Calculated properties

tetragonal TaGe (space group I-4m2) was studied in WC, where its calculated band gap equals 0.0 eV. orthorhombic ordered In0.5Al0.5Bi (space group Pmmm) was studied in DFT-PBEsol, where its calculated band gap equals 0.0 eV. Within DFT-PBE, tetragonal ordered Ge0.5Si0.5O2 (space group I-4) (+0.75% isotropic strain within the (110) plane) is found to have a volume of 16 Å³ per atom. Within rev-vdW-DF2, MnP-type PdSi (space group Pnma) (+1.5% biaxial strain in the (001) plane, other dimensions held) is found to have a density of states within about 0.2 eV of the Fermi level of 0.293 states/eV per atom. trigonal Si3CGe2 (space group P3m1) was studied in revTPSS (remark: doubtful: it includes the strain energy of another functional's geometry), where its formation energy equals 0.3 eV per atom. KLaHfNbO6 (space group F-43m) was studied in DFT-PBEsol, where its lattice constant a equals 8.094 Å, its density equals 6.833 g/cm³, its mean distance to the nearest neighbour equals 2.174 Å, its shortest distance from Hf to its first shell of neighbours equals 2.051 Å and its longest distance from Hf to its first shell of neighbours equals 2.051 Å. body-centered tetragonal In was studied in DFT-PBEsol, where its density of states within about 0.2 eV of the Fermi level equals 0.436 states/eV per atom and its mean Fermi velocity equals 15.22 10⁵ m/s. Within HSEsol, a two-dimensional structure of SnGe5O3Se3 is found to have a calculated smallest direct gap of 2.383 eV. Within SevenNet-0 (machine-learned potential), monoclinic Sc8P3I3 (space group C2/m) is found to have a bulk modulus of 59 GPa. Within EAM (force field), trigonal Ti2TaW3 (space group P3m1) (-0.8% isotropic strain within the (0001) plane) is found to have an energy relative to the unstrained cell of 2.567 meV/atom and a mean in-plane stress, positive in tension of -3.061 GPa. Within DFT-PBEsol, tetragonal ordered BaZr0.5Ti0.5O3 (space group P4mm) is found to have an electron effective mass of 0.61 electron masses. Within DFT-r2SCAN, tetragonal Ba2CaWO6 (space group I4/m) (-1.5% isotropic strain within the (110) plane) is found to have a lattice constant c of 8.337 Å, a density of 6.759 g/cm³, a mean distance to the nearest neighbour of 2.130 Å, a shortest distance from Ca to its first shell of neighbours of 2.248 Å, a longest distance from Ca to its first shell of neighbours of 2.323 Å and a strain normal to the (110) plane of 0.938 %. In the lab, unstrained Ba2CaWO6 (I4/m) shows a = 5.93, c = 8.397 Å (diffraction). beta-MoGe2 (space group I4/mmm) was studied in MS2, where its formation energy equals -0.3 eV per atom. rhombohedral InGaS3 (space group R3c) (+1.5% isotropic strain within the (0001) plane) was studied in DFT-PBEsol (remark: without LO-TO splitting), where its highest zone-center phonon equals 337 cm⁻¹. Within WC, rhombohedral ordered In0.5Ga0.5As0.75Sb0.25 (space group R3m) (+1.5% strain along [0001], no Poisson relaxation) is found to have an energy relative to the unstrained cell of 2.102 meV/atom and a uniaxial stress, positive in tension of 1.610 GPa. monoclinic WGePbO6 (space group P2) was studied in DFT-PBEsol, where its mean distance from the W site to its 4 nearest neighbours equals 1.788 Å. orthorhombic ordered Mg0.75Zn0.25O (space group Pmm2) ((010) plane strained biaxially by +1.5%, remaining dimensions unchanged) was studied in HSE06@PBE, where its calculated band gap equals 3.5 eV. tetragonal NaMnBi (space group P4/nmm) was studied in PBE0, where its calculated band gap equals 1.8 eV. cubic CdS (space group F-43m) was studied in DFT-PBEsol (remark: without LO-TO splitting), where its highest zone-center phonon equals 234 cm⁻¹. Measurements on CdS (F-43m) find a highest zone-centre phonon of 246 cm⁻¹ (film, 4.1 nm, 100 K, in situ resonant Raman). Within DFT-PBE, hexagonal BaPt5 (space group P6/mmm) is found to have a volume of 20 Å³ per atom. trigonal LaBi2TiO6 (space group P3m1) was studied in MACE-MPA-0 (machine-learned potential) (remark: without LO-TO splitting), where its highest zone-center phonon equals 600 cm⁻¹. Within DFT-PBEsol, ScInN2 (space group P4/mmm) (-0.5% uniaxial strain along [110]) is found to have a lowest optical phonon at the zone centre (negative if imaginary) of 148.9 cm⁻¹. rhombohedral WSTe (space group R3m) (at p = 4 GPa) was studied in PBE+D3(BJ), where its static dielectric constant equals 17. Pb6SeTe5 (space group P-3m1) (-2% uniaxial strain along [11-20]) was studied in DFT-r2SCAN, where its energy relative to the unstrained cell equals 2.165 meV/atom and its uniaxial stress, positive in tension equals -1.014 GPa. Within DFT-PBE, InP (-1% axial strain in the [110] direction) is found to have a lowest optical phonon at the zone centre (negative if imaginary) of 283.4 cm⁻¹. Within DFT-PBEsol, monoclinic ordered Mg0.25Cd0.25Zn0.5O (space group Pm) is found to have a calculated band gap of 0.7 eV. Within DFT-PBE, Hf3TaC4 (space group P4/mmm) is found to have a volume of 12 Å³ per atom. Within DFT-PBE, orthorhombic ordered Ba0.5Sr0.5RuO3 (space group Imm2) (-2.4% isotropic strain within the (001) plane) is found to have a lattice constant a of 5.527 Å, a lattice constant b of 7.805 Å, a lattice constant c of 5.821 Å, a density of 6.918 g/cm³, a mean distance to the nearest neighbour of 2.112 Å and a shortest distance from Sr to its first shell of neighbours of 2.550 Å. RuNbO4 (space group Cmmm) was studied in DFT-PBE, where its magnetic moment equals 0.2 μB per atom. Within DFT-PBE, cubic V6SiAs (space group Pm-3) (-1.5% axial strain in the [001] direction) is found to have a density of states within about 0.2 eV of the Fermi level of 1.043 states/eV per atom, an energy relative to the unstrained cell of 2.300 meV/atom and a uniaxial stress, positive in tension of -3.986 GPa. Within r2SCAN+D3(BJ), H2SeO4 (space group P212121) (+0.5% uniaxial strain along [010]) (remark: doubtful) is found to have a hole mass (harmonic mean over directions) of 4.635 m_e. Within DFT-PBE, trigonal TaReS2Te2 (space group P3m1) is found to have a density of states within about 0.2 eV of the Fermi level of 0.845 states/eV per atom.